DFT results

Within r²SCAN, Y2Cu2In (P4/mbm) (+0.8% strain applied along the [110] axis) is found to have a unit-cell parameter a of 7.488 Å, a c of 3.775 Å, a density of 6.586 g cm⁻³, an average nearest-neighbor distance of 2.764 Å, a d_min(Y–first shell) of 2.892 Å and a longest Y–X distance (X = first-shell neighbor) of 2.921 Å. C16H6Cl2N4 (P21/c) (under an applied pressure of 4 GPa) was studied in HSE06+D3(BJ), where its average volume per atom equals 9 Å3/atom. Experiment gives C16H6Cl2N4 (P21/c) at ambient pressure a volume of 11.69 Å³/atom (296 K, diffraction). Within r²SCAN, BaIr2Ga5 (Immm) is found to have a density of 8.770 g cm⁻³, an average nearest-neighbor distance of 2.575 Å, a unit-cell parameter a of 4.231 Å, a lattice constant b of 7.162 Å, a c of 10.88 Å and an average distance from the Ir site to its 7 nearest neighbors of 2.517 Å. Hf4ZnGaN2 (P-6m2) was studied in BEEF-vdW (remark: doubtful: it includes the strain energy of another functional's geometry), where its formation energy equals -1.0 eV/atom. Ni2AgAl4 (I4mm) was studied in PET-OMat-S (machine-learned potential), where its average volume per atom equals 14 Å3/atom. ZrVCu2Ga4 (P4mm) (+3% uniaxial deformation along [100], cell otherwise fixed) was studied in PET-OMat-S (machine-learned potential), where its strain energy per atom equals 6.218 meV per atom and its tension-positive uniaxial stress equals 4.160 GPa. Sr2IrInO6 (C2/m) (+0.75% biaxial strain in the (001) plane) was studied in PBEsol, where its average volume per atom equals 13 Å3/atom. YSc3In2N6 (Amm2) ((001) in-plane biaxial strain of -3.6%, no out-of-plane cell relaxation) was studied in rSCAN (remark: doubtful), where its electron band mass equals 0.38 m_0.